{"compound": "NbPd5Si", "space_group": "P4/mmm", "method": "r2SCAN+D3(BJ)-ATM", "near-Fermi-level density of states (DOS, window half-width ≈ 0.2 eV) [states/eV per atom]": 0.757}
{"compound": "silicon-III", "system": "-1.5% uniaxial strain along [110]", "expt.": "unstrained Si (Ia-3): volume 18.26 Å³/atom (diffraction)", "method": "LC-ωPBE", "volume [Å3/atom]": 18}